Simulation summary

CoPt₃Ni₂ intermetallic (space group Cmmm), (010) face, 17.0 Å slab; DFT-PBEsol; mean distance to the nearest neighbour: 2.575 Å; distance between the film's outermost nuclei: 15.11 Å; shortest distance between two atoms: 2.546 Å
Ta4Nb3N7 (space group P-6m2), C substituting for N (site 4 of 4), 3.57% C; DFT-HSE06; calculated gap between filled and empty levels: 0.000 eV
InAl₇PAs₇ (space group Cm), neutral interstitial hydrogen, 32-atom simulation cell, with respect to the elemental phases; DFT-PBEsol; formation energy: 1.65 eV
barium copper vanadium sulfide (Ba₂Cu₃VS₆) (space group C2/c), phosphorus substitutional on sulfur (4-fold site), substituted fraction x = 1/12; DFT-r2SCAN; lattice constant a: 15.19 Å; lattice constant b: 8.943 Å; lattice constant c: 10.72 Å; mean distance from the doped site to its 4 nearest neighbours: 2.272 Å; change in volume per atom: -0.389 %
LiLa2NbO6 (space group P21/c), (010) surface, 8.6 Å film; HISS; ionization energy: 6.88 eV
Pb3CdSnTe5 (space group Cm); PET-OMat-S (machine-learned potential) (remark: without LO-TO splitting); highest zone-center phonon frequency: 129 cm-1
(100)-oriented Cd₂HgS₂Se surface (space group Cmc2₁), 6.3 Å slab; DFT-PBEsol; ionization energy: 5.77 eV
C15 HfCr₂; mBEEF; density of states within about 0.4 eV of the Fermi level: 0.720 states/eV per atom
BaSrMgPd intermetallic (space group R3m); r²SCAN+SOC; volume: 38.7 Å³/atom
SrPd₂Ga intermetallic (space group P6₃/mmc), neutral vacancy on the strontium sublattice, 32-atom simulation cell, with respect to the elemental phases; DFT-PBEsol (remark: doubtful); formation energy: 3.36 eV
Cs2MgPb (space group Cmcm), neutral Pb vacancy, 32-atom cell, from the pure elements; PET-OMat-S (machine-learned potential); formation energy: 1.44 eV
calcium platinum hydride (CaPtH₄) (space group Immm), (110) face, 12.0 Å slab; HISS; electron affinity: 3.52 eV
MgZn₅SeTe₅ (space group P1), gallium substitutional on zinc (site 1 of 5), substituted fraction x = 1/10; DFT-r2SCAN; substitution energy: 1.31 eV
cesium mercury fluoride (Cs₂HgF₅) (space group P4/mmm), neutral vacancy on the fluorine sublattice (5-fold site), 32-atom simulation cell, with respect to the elemental phases; BEEF-vdW (remark: doubtful: it includes the strain energy of another functional's geometry); formation energy: 0.99 eV
gadolinium copper oxide (Gd₂CuO₄) (space group I4/mmm); MACE-MPA-0 (machine-learned potential); volume: 13.0 Å³/atom; vs experiment: volume 12.75 Å³/atom (diffraction)
Ga5P2AsSb2 (space group Imm2), (100) surface, 8.1 Å film; WC; electron affinity: 4.00 eV